Crystal	Space group	Case	measured	Method	Remark	Formation energy per atom [eV per atom]
C5FeO5	C2/c	-	-	DFT-r2SCAN	doubtful: it includes the strain energy of another functional's geometry	-0.71
Ag2SO3	#14	-	formation enthalpy -491 kJ/mol	DFT (LDA)	doubtful: it includes the strain energy of another functional's geometry	-0.90
intermetallic Ru3Co4Ga	#123	-	-	MACE-MPA-0 (machine-learned potential)	-	0.06
Ti4C3Pb	#166	-	-	optPBE-vdW	doubtful: it includes the strain energy of another functional's geometry	-0.79
RuN3O3Cl	#186	-	-	LAK	doubtful: it includes the strain energy of another functional's geometry	-0.20
Rh3AgCu2Al2	Pmmm	-	-	MACE-MPA-0 (machine-learned potential)	-	-0.44
TiFePb	Cmcm	-	-	PET-OMat-S (machine-learned potential)	-	0.18
Ti3Ta2ZrGe2Si	#38	-	-	MACE-MPA-0 (machine-learned potential)	-	-0.63
SnCrSrPbO6	#216	-	-	DFT-r2SCAN	-	-2.09
Sn2MgS2Se	#107	-	-	DFT-HSE06	doubtful: it includes the strain energy of another functional's geometry	-0.68
ordered Ga2.5Al1.5N3As	#8	-	-	PET-OMat-S (machine-learned potential)	-	-0.51
intermetallic TaMn2In	#123	FM	-	DFT-PBEsol	-	0.02
Ti5W	Amm2	-	-	MS-PBEl	doubtful: it includes the strain energy of another functional's geometry	0.07
KTi2PbO6 (potassium titanium lead oxide)	#15	-	-	mBEEF	doubtful: it includes the strain energy of another functional's geometry	-2.57
ordered Sn0.5Ge0.5Se	#14	-	-	rMS-RPBEl	doubtful: it includes the strain energy of another functional's geometry	-0.22
intermetallic NbPt	#129	-	-	DFT-HSE06	doubtful: it includes the strain energy of another functional's geometry	-0.68